Na4AgCl5 [R-3m], (11-20) surface, 7.9 Å film / HSE06 / ionization energy 6.41 eV
low cristobalite (SiO2), (001) surface, t_film = 7.0 Å / r2SCAN / ionization energy 8.36 eV; vs measured: SiO2 (amorphous): ionisation energy = 9.4 eV
ilmenite-type ZnSiO3(11-20) surface [R-3], t_film = 7.1 Å / LDA / ionization energy 7.31 eV
MoSeTe [Pnnm], sheet, 2 layers / r2SCAN+D3(BJ) / ionization energy 5.07 eV
TlSe-type InGaTe2 [I4/mcm], (100) surface, 16.5 Å film / r2SCAN+rVV10 / ionization energy 5.04 eV
VSnS4 [Pmn21], sheet, 1 layer / HSE06+D3(BJ) (remark: doubtful) / ionization energy 6.72 eV
NaGaAs(001) surface [C2/m], t_film = 7.1 Å / HISS / ionization energy 3.38 eV
Sc2S2Se [Immm], (100) surface, 7.4 Å film / HSE12s / ionization energy 5.67 eV
AgTl2CrCl6 [C2/m], (010) surface, 13.8 Å film / r2SCAN / ionization energy 6.87 eV
CaO2(001) surface [Immm], t_film = 13.7 Å / r2SCAN / ionization energy 4.11 eV
LiBaGaP2(100) surface [C2/m], t_film = 21.6 Å / HSE12 / ionization energy 3.79 eV
InBiS [C2/m], two-dimensional crystal, 5 layers thick / MS-PBEl / ionization energy 4.69 eV
Mg2MnI6 [P-31m], sheet, 1 layer / LDA / ionization energy 6.24 eV
YInV2O8 [I-4m2], (100) surface, 7.0 Å film / HISS / ionization energy 9.09 eV
orthorhombic CsMnO4 [Pnma], (001) surface, 7.9 Å film / SG4 / ionization energy 7.08 eV
rutile SnO2(101) surface [P4_2/mnm], t_film = 13.3 Å / HSEsol / ionization energy 8.35 eV; vs measured: SnO2 (rutile, P42/mnm): ionisation energy = 8.5 eV
MgCd2ZnS4 [R3m], (11-20) surface, 8.0 Å film / PBEsol / ionization energy 6.14 eV
BeCd2SeTe2(100) surface [I-4m2], t_film = 6.4 Å / HSE06 / ionization energy 5.57 eV
Ba4SbBr5(010) surface [C2/m], t_film = 7.4 Å / HSE06 / ionization energy 3.40 eV
Hf2TiS5Se, two-dimensional crystal / HSE06 / ionization energy 6.59 eV
BeZnTe2(11-20) surface [P3m1], t_film = 8.2 Å / HSE12s / ionization energy 5.94 eV
MgCN2(10-10) surface [R-3m], t_film = 5.6 Å / r2SCAN (remark: doubtful: the cells may differ in a second way, such as a distortion that only some of them made, so their differences needn't come from the stated change) / ionization energy 5.37 eV
CdGa2GeO6(001) surface [C2/c], t_film = 7.9 Å / PBEsol / ionization energy 6.71 eV
beta-PbO2(110) surface [P4_2/mnm], t_film = 7.1 Å / HSEsol / ionization energy 8.80 eV
InClBr2 [C2], sheet, 1 layer / rVV10 / ionization energy 7.49 eV
Ga2Al2PSb3(010) surface [Cm], t_film = 4.2 Å / PBEsol / ionization energy 5.14 eV
RbLi2InCl6(11-20) surface [R-3], t_film = 9.6 Å / PBEsol / ionization energy 7.32 eV
Bi3InSb2Te9 [Cm], two-dimensional crystal, 2 layers thick / HSE06+D3(BJ) (remark: doubtful) / ionization energy 5.40 eV
Cu2SiSe3(100) surface [Imm2], t_film = 11.7 Å / HISS / ionization energy 6.07 eV
AuGaS2 [Cc], (010) surface, 12.6 Å film / PBEsol / ionization energy 5.59 eV
BaSF(100) surface [C2/m], t_film = 8.8 Å / HSE06 / ionization energy 3.78 eV
K2S3 [Cmc21], (100) surface, 14.3 Å film / LDA / ionization energy 4.81 eV